Crystal; Space group; System; experimental value; Theory; Remark; Result
ordered Ba₀.₅Ca₀.₅HfO₃; #123; -; -; MACE-MPA-0+D3(BJ) (machine-learned potential); -; average volume per atom 14.1 Å3/atom
PbBr₂; #62; +2% [100] uniaxial strain, lateral dimensions fixed; -; optB88-vdW; -; calculated minimum direct band gap 2.573 eV
tiemannite (HgSe); -; -; highest zone-centre phonon 132 cm⁻¹ (far-infrared reflectivity); DFT (r2SCAN); without LO-TO splitting; highest-frequency Γ mode without LO–TO splitting 115 cm^-1
WVC₂; #156; at the lattice parameters of WSiC₂; -; DFT (PBEsol); -; density of states within about 0.4 eV of the Fermi energy 0.502 states/eV per atom
Mo2S3Se; Pmm2; +2.4% biaxial strain in the (010) plane; -; PBE+D3(BJ); -; conduction-band effective mass 0.60 m₀
CsCl-type LiAg; Pm-3m; -; density 5.99 g/cm³ (CsCl type), a = 3.168 Å (X-ray diffraction); DFT (PBEsol); -; "density ρ 6.262 g/cm3; mean distance to the closest neighbouring atom 2.704 Å; a-axis lattice constant 3.122 Å; ⟨d_NN⟩ (Ag site, 8-fold coordination) 2.704 Å"
Fe3RhN; Pm-3m; -; net moment 1.66 μB/atom (from the saturation magnetisation); DFT (r2SCAN); -; magnetic moment per atom 1.92 Bohr magnetons per atom
InGa₃Al₂N₆; #146; +3% equibiaxial strain in (0001); -; DFT (PBEsol); -; "a-axis lattice constant 5.739 Å; c-axis lattice parameter 15.33 Å; density ρ 5.262 g/cm3; mean distance to the closest neighbouring atom 1.955 Å; shortest Ga–X distance (X in the first shell) 1.965 Å; longest center-to-vertex distance in the Ga coordination polyhedron 2.034 Å"